Calculated properties

TiNiAl6 in #5, -1.6% uniaxial strain along [100] / r2SCAN / lattice parameter a 8.687 angstrom / length of lattice vector b 11.67 angstrom / lattice parameter c 7.662 angstrom / crystallographic density Dx 3.807 g/cm^3 / nearest-neighbor distance averaged over all atoms 2.664 angstrom / shortest Al nearest-neighbour distance 2.639 angstrom
Zr4Pt2NiPd in #6, +1.6% biaxial strain in the (001) plane, other dimensions held / r2SCAN / nearest-neighbor distance averaged over all atoms 2.770 angstrom / shortest Pt nearest-neighbour distance 2.776 angstrom / longest Pt bond length in the first coordination shell 2.981 angstrom
La2As4O8BrCl in #139 / PBEsol / E_f -1.75 eV atom⁻¹
Ce2ZrO6 in #164 / PBEsol / volume per atom 12.3 Å³ per atom
BiSbS4 in #1, P1 order with 60% unlike pairs / PET-OMAD-S+D3(BJ) (machine-learned potential) / energy relative to the ordered Cm structure 1.577 meV per atom
Pt5Ag3 in #38, -1% biaxial strain in the (001) plane / PET-OMat-S (machine-learned potential) / E_strained − E_unstrained 2.342 meV per atom / ⟨σ∥⟩ (tension positive) -2.303 GPa
B2 cadmium oxide, at 12 GPa / HSE06 / volume per atom 11.4 Å³ per atom; vs measured: CdO (Fm-3m) at ambient pressure: volume = 12.95 Å³/atom (diffraction)
ScO2 in C2/m, +2.4% biaxial strain in the (001) plane / HSE06 / calculated bandgap energy 5.19 eV
Ni3Zn3Ga2 in Pmmm / PBEsol+DMFT / maximum long-time d-shell magnetic moment in the paramagnetic phase 0.059 μB / largest unscreened (instantaneous) d-shell local moment 0.939 μB / quasiparticle mass renormalisation 1.204
Co2Ag2Ir3 in Cm, +1.6% biaxial strain in the (001) plane / PBEsol / DOS within ~0.2 eV of EF 1.152 states/eV per atom / near-EF spin polarization -16.95 % / maximum local spin moment 1.723 μB / E_strained − E_unstrained 5.399 meV per atom / ⟨σ∥⟩ (tension positive) 3.690 GPa
Sr2MgS3 in P-3m1 / PET-OMAD-S (machine-learned potential) (remark: without LO-TO splitting) / top zone-centre optical mode 313 cm-1
MgPtGa in I4mm / r2SCAN (remark: doubtful: two programs disagree under PBEsol) / refractive index at 193 nm 1.414